First-principles data

LiBe6H13 in P21/c was studied in r²SCAN, where its density equals 0.77 g/cm3. Within the Hubbard-I limit (on PBEsol, with multiplets scaled to measurement), LaEuO2I2 in P4mm is found to have an ECT (VB → 4f) of 2.2 eV and a Hubbard-I lanthanide valency of 3. Within r²SCAN, β-K2AgF4 is found to have a density of 3.50 g/cm3, a decomposition energy ΔEd (compound minus competing phases) of 11 meV atom⁻¹ and a cohesive energy of 3.45 eV per atom. Within r2SCAN+rVV10, NaMn4AsTe3 in P4mm is found to have an enthalpy of formation of -0.58 eV per atom. Within r²SCAN, Mg3Mn3Fe10As8 in P4mm is found to have a magnetization M of 0.65 μ_B/atom. CsPt2In in I-42d was studied in HSE06, where its calculated smallest direct gap equals 0.44 eV. AgPbCl3 in R3c was studied in r2SCAN+rVV10, where its enthalpy of formation equals -1.10 eV per atom. Within r2SCAN+rVV10, TiTa2S6 in P-31m is found to have a cell volume per atom of 19.4 Å^3/atom. Within r²SCAN, VRuPt in Cmmm is found to have an enthalpy of formation of -0.45 eV per atom. Within r2SCAN+U, LiNiMnO4 in P-1 is found to have a calculated smallest direct gap of 1.01 eV. Within HSE06, delafossite LuAgO2 is found to have a calculated smallest direct gap of 4.34 eV. Within r²SCAN, HgThF6 in P21/m is found to have a decomposition energy ΔEd (compound minus competing phases) of 0 meV atom⁻¹. Within r²SCAN, CaCo2As2 in I4/mmm is found to have a shear modulus of 58 GPa and a tensile modulus of 144 GPa. LuSBr in Pmmn was studied in optB86b-vdW, where its magnetization M equals 0.00 μ_B/atom. FeCoP in F-43m was studied in r²SCAN, where its magnetization M equals 0.00 μ_B/atom. NiB2O4 in C2/c was studied in PBE+U, where its magnetization M equals 0.00 μ_B/atom. CsB2F7 in P1 was studied in GGA-PBE, where its density equals 2.66 g/cm3 and its cohesive energy equals 5.08 eV per atom. Within r²SCAN, VRh2Al2 in P4mm is found to have a magnetization M of 0.00 μ_B/atom. Within HSE06, Cr2ThO4 in I41/a is found to have a magnetization M of 0.00 μ_B/atom. AgGaP2Se6 in P-31c was studied in r2SCAN+rVV10, where its cell volume per atom equals 23.6 Å^3/atom. Experiment gives it a volume of 23.44 Å³/atom (diffraction). Within GGA-PBEsol, Cs3AuSe2 in R-3c is found to have an enthalpy of formation of -0.96 eV per atom. LaIrSi3 in I4mm was studied in GGA-PBE, where its shear modulus equals 67 GPa and its tensile modulus equals 170 GPa. BaBiO2Cl in P4/mmm was studied in r2SCAN+rVV10, where its cell volume per atom equals 20.9 Å^3/atom. Within r2SCAN+U, K2WBr6 in P21/c is found to have a transport spin polarization for the optimal current direction of 0.0 %, a max. AM spin splitting of 0.00 eV, an average altermagnetic spin splitting of 0.000 eV and an energy of the lowest non-altermagnetic order relative to the lowest altermagnetic order of -2.0 meV per magnetic atom.